Simulation summary

According to r²SCAN, tetragonal CoCrBaP₂ [No. 119] (remark: the magnetic order is undecided) has a largest atomic magnetic moment of 2.39 μB, a magnetisation μ_0M of 0.13 T and an absolute spin polarisation at the Fermi level of 46 %.

At the r²SCAN level, D024 Ni₃Ti shows a calculated density of 8.17 g/cc, a ΔE vs. competing phases of -98 meV per atom, an atomization energy per atom of 5.13 eV/atom and a Fermi-level density of states of 0.17 per eV per atom.

According to r²SCAN+U, rhombohedral Mn₂LiAsO₆ [No. 146] has a largest atomic magnetic moment of 4.13 μB, a magnetisation μ_0M of 0.00 T and an energy advantage of parallel spin alignment over the best alternative arrangement of -1 meV per magnetic atom.

At the G₀W₀@r²SCAN level, tetragonal AlNaH₄ (start: r²SCAN) shows a minimum direct band gap E_g (G0W0 on r2SCAN) of 7.63 eV and a ΔE_g (direct minus fundamental, G0W0 from r²SCAN) of 0.16 eV.

According to r²SCAN, AlTaO4 [I41/a] has an average volume per atom of 10 Å3/atom. Experiment gives AlTaO4 (C2/m) a volume of 11.73 Å³/atom (diffraction).

At the r²SCAN level, rhombohedral Ga₂Ir₃S₂ [No. 166] shows an E_form of -0.3 eV/atom.

At the HSE level, CsLi(ClO4)2 [C2] shows an E_form of -0.6 eV/atom.

At the r²SCAN+rVV10 level, tetragonal HgK₂Te₂ [No. 139] shows an average volume per atom of 45 Å3/atom.

At the r²SCAN level, tetragonal Ga₃Ti₅ [No. 140] shows a calculated density of 5.75 g/cc, a ΔE vs. competing phases of -37 meV per atom, an atomization energy per atom of 4.50 eV/atom and a Fermi-level density of states of 0.52 per eV per atom.

At the r²SCAN+rVV10 level, trigonal HfGaSe₃ [No. 156] shows an average volume per atom of 25 Å3/atom.

At the a learned potential, which relaxed it where DFT didn't level, orthorhombic MnCeO₃ [No. 62] shows a volume after relaxation with a machine-learning potential only of 11.82 Å3/atom and a formation energy of the structure optimised solely with a machine-learnt potential of -3.010 eV/atom.

According to r²SCAN, cubic IrFeTi₂ [No. 225] has an average volume per atom of 14 Å3/atom.